* Ir2Ru2SrBaO12 (C2): r2SCAN (remark: doubtful) magnetic moment 0.11 μB/atom
* IrScBaO6(11-20) slab (P312), 8.0 Å thick film: HSE06 magnetic moment 0.07 μB/atom
* Ni2Co5(001) slab (C2/m), 16.2 Å thick film: r²SCAN+rVV10 magnetic moment 1.54 μB/atom
* In2IrO6(001) slab (P4_2/mnm), 4.9 Å thick film: HSE06 magnetic moment 0.33 μB/atom
* CrMgRbBr6(11-20) slab (P312), 13.3 Å thick film: r2SCAN magnetic moment 0.33 μB/atom
* Fe7Co2 (P-3m1): LDA magnetic moment 2.28 μB/atom
* Co4CuGa5 (P4/mmm), (110) surface, 6.0 Å film: PBEsol magnetic moment 0.09 μB/atom
* TiHfBr5I (Cm): r2SCAN magnetic moment 0.25 μB/atom
* Pt2VS4Te2 (C2/m), two-dimensional (2D) nanosheet, layer number N = 1: HISS (remark: doubtful) magnetic moment 0.14 μB/atom
* Pd7Fe5(100) slab (C2/m), 13.2 Å thick film: r2SCAN magnetic moment 1.52 μB/atom
* Ga4NiMn7V4 (P-43m): r2SCAN (remark: doubtful) magnetic moment 0.88 μB/atom
* FePt (iron platinum) (C2/m), (100) facet, 17.3 Å thick film: rev-vdW-DF2 magnetic moment 1.63 μB/atom
* VBa2O4(001) slab (I4/mmm), 6.6 Å thick film: sX-LDA magnetic moment 0.14 μB/atom
* CoBa2N2 (C2/m): HISS magnetic moment 0.40 μB/atom
* Fe3Co2 (I4/mmm): HSE06 magnetic moment 2.52 μB/atom
* Rh2CoCu2Al5 (Amm2), (010) surface, 6.3 Å film: r2SCAN magnetic moment 0.08 μB/atom
* BaNiF6, (11-20) film, about 11 Å thick, with Br for the outermost F: HSE06 (remark: doubtful: the run may have ended in a false, metastable or unconverged electronic or spin state) magnetic moment 0.21 μB/atom
* VGe2O6(001) slab (C2/c), 7.8 Å thick film: HSE06 magnetic moment 0.11 μB/atom
* CuDyOSe(101) slab (P4/nmm), 3.5 Å thick film: PBEsol (remark: not the ground state) magnetic moment 1.22 μB/atom
* Mn4Sc4SiGe3 (Pm): HISS (remark: not the ground state) magnetic moment 1.30 μB/atom
* Mn2Ta2O7 (C2/m): PBEsol (remark: not the ground state) magnetic moment 0.91 μB/atom
* UPS (P4/nmm): LDA magnetic moment 0.59 μB/atom [experimental value: saturation moment per atom 0.3433 μB (single crystal, 20 K, vibrating-sample magnetometry)]
* Mn3Ga2Al2, (100) film, about 8 Å thick (on the ordered crystal's own axes), with In for the outermost Al: vdW-DF-cx magnetic moment 1.06 μB/atom
* Mn3N2 (trimanganese dinitride) (R-3c), (0001) facet, 9.1 Å thick film: r2SCAN magnetic moment 1.67 μB/atom
* Fe4ZrSi2(001) slab (P4_2/mnm), 7.3 Å thick film: HSE06 magnetic moment 1.62 μB/atom
* RhSc4Mg3(110) slab (P4/mmm), 6.9 Å thick film: PBEsol (remark: doubtful) magnetic moment 0.03 μB/atom
* VCu8 (I4/mmm): HSE03 (remark: not the ground state) magnetic moment 0.33 μB/atom
* VHf2Se6 (R-3): MS-B86bl (remark: doubtful: the cells may be in different spin or electronic states, so their differences needn't come from the stated change) magnetic moment 0.13 μB/atom
* Pt5Co(100) slab (Cmmm), 7.7 Å thick film: BEEF-vdW magnetic moment 0.55 μB/atom
* SnAgDy (P6_3mc): r2SCAN magnetic moment 1.62 μB/atom
* AlFe5Ti4(110) slab (P4/mmm), 4.1 Å thick film: r2SCAN (remark: doubtful) magnetic moment 0.50 μB/atom
* PdMnS2(10-10) slab (R-3m), 3.6 Å thick film: vdW-DF-C09 magnetic moment 0.52 μB/atom